Calculated properties

When perovskite SrVO3 is calculated with r²SCAN, the lattice constant a is 3.841 Å, the density is 5.468 g/cm³, the mean distance to the nearest neighbour is 2.079 Å, the shortest distance from Sr to its first shell of neighbours is 2.716 Å and the longest distance from Sr to its first shell of neighbours is 2.716 Å. Experiment gives it a = 3.85 Å (polycrystal, 80% dense, 295 K, powder X-ray diffraction).
When Al2Ti2O7 (Fd-3m, cubic) is calculated with HSE06, the lattice constant a is 9.486 Å, the density is 4.072 g/cm³ and the mean distance to the nearest neighbour is 1.951 Å.
We ran r²SCAN on LaZrNO2 (Pmma) and found that its lattice constant a is 5.995 Å, its lattice constant b is 3.989 Å, its lattice constant c is 6.041 Å, its density is 6.349 g/cm³, its mean distance to the nearest neighbour is 2.157 Å and its shortest distance from Zr to another atom is 2.058 Å.
When WSi4C5 (P3m1, trigonal) is calculated with r²SCAN, the lattice constant a is 3.090 Å, the lattice constant c is 13.13 Å, the density is 5.450 g/cm³ and the mean distance to the nearest neighbour is 1.899 Å.
When Ca2PtRhSi2 (P21/m) (-0.75% biaxial strain in the (001) plane) is calculated with r²SCAN, the lattice constant a is 7.196 Å, the lattice constant b is 4.017 Å, the lattice constant c is 8.146 Å, the density is 6.125 g/cm³, the mean distance to the nearest neighbour is 2.635 Å and the shortest distance from Pt to its first shell of neighbours is 2.476 Å.
We ran r²SCAN on Pd3Cu7 (C2/m) (-1.2% uniaxial strain along [001]) and found that its lattice constant a is 13.29 Å, its lattice constant b is 3.775 Å, its lattice constant c is 5.136 Å, its density is 10.13 g/cm³, its mean distance to the nearest neighbour is 2.545 Å and its shortest distance from Cu to its first shell of neighbours is 2.528 Å.
We ran r²SCAN on Ti5Co6Cu (Immm, orthorhombic) (ε_[001] = -1.5%, uniaxial) and found that its lattice constant a is 4.048 Å, its lattice constant b is 6.183 Å, its lattice constant c is 11.86 Å, its density is 7.343 g/cm³, its mean distance to the nearest neighbour is 2.465 Å and its shortest distance from Ti to its first shell of neighbours is 2.445 Å.
When RbSc5Te8 (C2/m, monoclinic) (ε_[100] = +1%, uniaxial) is calculated with r²SCAN, the lattice constant a is 21.74 Å, the lattice constant b is 4.179 Å, the lattice constant c is 10.32 Å, the density is 4.875 g/cm³, the mean distance to the nearest neighbour is 2.966 Å and the shortest distance from Rb to its first shell of neighbours is 3.900 Å. Experimentally, RbSc5Te8 (C2/m) has a = 21.306, b = 4.139, c = 10.22 Å (on the paper's own axes).
When Cu2ZnSnSe2Te2 (C2, monoclinic) (ε_[001] = +0.75%, uniaxial) is calculated with r²SCAN, the lattice constant a is 13.19 Å, the lattice constant b is 5.895 Å, the lattice constant c is 5.946 Å, the density is 5.818 g/cm³, the mean distance to the nearest neighbour is 2.490 Å and the shortest distance from Se to its first shell of neighbours is 2.420 Å.
When Pd5As (C2/m, monoclinic) is calculated with PBEsol, the lattice constant a is 5.517 Å, the lattice constant b is 7.677 Å, the lattice constant c is 8.421 Å, the density is 11.42 g/cm³, the mean distance to the nearest neighbour is 2.479 Å and the β of the conventional cell is 98.26 °. In experiments on it, a = 5.514, b = 7.725, c = 8.427 Å (X-ray diffraction, on the paper's own axes). In experiments on Pd5As (monoclinic), the density is 11.33 g/cm³ (single crystal, measured density).
When HfZrZn2Ga4 (I4/mmm) (-0.5% biaxial strain in the (110) plane) is calculated with r²SCAN, the lattice constant a is 5.724 Å, the lattice constant c is 7.913 Å, the density is 8.702 g/cm³, the mean distance to the nearest neighbour is 2.824 Å, the shortest distance from Hf to its first shell of neighbours is 2.824 Å and the longest distance from Hf to its first shell of neighbours is 2.862 Å.
We ran r²SCAN on NbPd2 (Immm, orthorhombic) (ε_biax = +2.4% in the (001) plane) and found that its lattice constant a is 2.899 Å, its lattice constant b is 4.019 Å, its lattice constant c is 8.266 Å, its density is 10.54 g/cm³, its mean distance to the nearest neighbour is 2.749 Å and its shortest distance from Nb to its first shell of neighbours is 2.749 Å.